{"compound": "In2Se", "space_group": "P-3m1", "system": "-1% biaxial strain in the (11-20) plane", "method": "r²SCAN", "V/N [Å3/atom]": 27.0}
{"compound": "Ba2Rh2Si", "space_group": "No. 166", "method": "r2SCAN+SOC", "enthalpy of formation [eV/atom]": -0.58}
{"compound": "ordered Mg0.4Cd0.6S", "space_group": "No. 166", "system": "(10-10) in-plane biaxial strain of -1%", "method": "HSE", "computed minimum vertical band gap [eV]": 2.407}
{"compound": "LiTiPtGa", "space_group": "No. 216", "method": "GGA-PBEsol", "Poisson's ratio from the Hill-averaged bulk and shear moduli": 0.279, "polycrystalline longitudinal sound velocity [km/s]": 5.162, "aggregate shear-wave velocity V_S [km/s]": 2.858, "θ_D^el [K]": 394.0}
{"compound": "Br2ICl", "space_group": "No. 12", "system": "+3% (001) biaxial strain, out-of-plane dimension fixed", "method": "r2SCAN+D3(BJ)", "remark": "doubtful: it relaxed to a cell whose proportions differ from the given one's by over 8%; without LO-TO splitting", "highest-frequency Γ mode without LO–TO splitting [cm⁻¹]": 260}
{"compound": "Ge3S2Se3Te", "space_group": "No. 156", "system": "keeping the Hf3S2Se3Te lattice", "method": "r2SCAN+rVV10", "DOS near E_F (about ±0.2 eV) [states/eV per atom]": 0.227}
{"compound": "Ag2Hg2P2Se5S3", "space_group": "No. 1", "method": "HSE", "computed VBM–CBM gap [eV]": 1.98}
{"compound": "SiSe2", "space_group": "No. 164", "method": "rVV10", "V/N [Å3/atom]": 22.3, "experimental value": "SiSe2 (Ibam): volume 28.28 Å³/atom (diffraction)"}
{"compound": "NaGaAs", "space_group": "No. 12", "system": "+1.12% [001]/[010] shear strain", "method": "HSE", "computed minimum vertical band gap [eV]": 0.961, "energy difference ΔE with respect to the unstrained lattice [meV atom⁻¹]": 0.127, "shear stress σ_s [GPa]": 0.155}
{"compound": "TiNiPtAl", "space_group": "No. 216", "method": "PET-OMat-S (machine-learned potential)", "remark": "without LO-TO splitting", "highest-frequency Γ mode without LO–TO splitting [cm⁻¹]": 289}
{"compound": "CaRhSi5", "space_group": "No. 123", "system": "keeping the CaRhAl5 lattice", "method": "GGA-PBEsol", "DOS near E_F (about ±0.2 eV) [states/eV per atom]": 0.315}
{"compound": "Ba3Lu2O6", "space_group": "No. 139", "method": "GGA-PBEsol", "total (electronic + ionic) dielectric constant": 27.6}
{"compound": "CuNiAgIn2", "space_group": "Cm", "method": "r²SCAN", "DOS near E_F (about ±0.4 eV) [states/eV per atom]": 0.419}
{"compound": "Mg5PdZn", "space_group": "P4/mmm", "method": "GGA-PBEsol", "K_0 [GPa]": 52}
{"compound": "Cu4Zn3Al", "space_group": "No. 139", "method": "HSE", "remark": "without LO-TO splitting", "highest-frequency Γ mode without LO–TO splitting [cm⁻¹]": 276}
{"compound": "WH", "space_group": "P63/mmc", "system": "-1.5% biaxial strain in the (0001) plane", "method": "GGA-PBEsol", "V/N [Å3/atom]": 8.6}
{"compound": "ordered W0.75Mo0.25Se2", "space_group": "No. 187", "system": "(0001) in-plane biaxial strain of -2.4%", "method": "HSE", "computed minimum vertical band gap [eV]": 1.955}
{"compound": "Y2VAsO8", "space_group": "No. 119", "method": "GGA-PBEsol", "G_VRH [GPa]": 53.75, "isotropic Young's modulus in the Voigt–Reuss–Hill (VRH) scheme [GPa]": 142.6, "elastic stiffness coefficient c11 [GPa]": 243.8, "elastic stiffness coefficient c12 [GPa]": 46.22, "elastic stiffness coefficient c13 [GPa]": 90.27, "elastic stiffness coefficient c33 [GPa]": 318.9}
{"compound": "Ga2BP3", "space_group": "No. 156", "system": "(0001) in-plane biaxial strain of -1.5%", "method": "MS2", "V/N [Å3/atom]": 17.2}
{"compound": "CsHF", "space_group": "No. 12", "system": "under an applied pressure of 3 GPa", "method": "GGA-PBEsol", "remark": "without LO-TO splitting", "highest-frequency Γ mode without LO–TO splitting [cm⁻¹]": 3937}
{"compound": "Co2InB2", "space_group": "No. 65", "method": "PET-OMat-S (machine-learned potential)", "K_0 [GPa]": 164}
{"compound": "MgNi3S4", "space_group": "No. 215", "system": "keeping the MnNi3S4 lattice", "method": "GGA-PBEsol", "DOS near E_F (about ±0.2 eV) [states/eV per atom]": 0.808}
{"compound": "zinc-blende CdS", "space_group": "No. 216", "system": "(110) in-plane biaxial strain of -0.5%", "method": "GGA-PBEsol", "energy difference ΔE with respect to the unstrained lattice [meV atom⁻¹]": 0.489, "average in-plane stress (σ_xx + σ_yy)/2 (tensile > 0) [GPa]": -0.448}
{"compound": "Mg2LaZn2", "space_group": "I4/mmm", "system": "-3% biaxial strain in the (110) plane, other dimensions held", "method": "HSE", "DOS near E_F (about ±0.2 eV) [states/eV per atom]": 0.648, "energy difference ΔE with respect to the unstrained lattice [meV atom⁻¹]": 17.38, "average in-plane stress (σ_xx + σ_yy)/2 (tensile > 0) [GPa]": -4.238}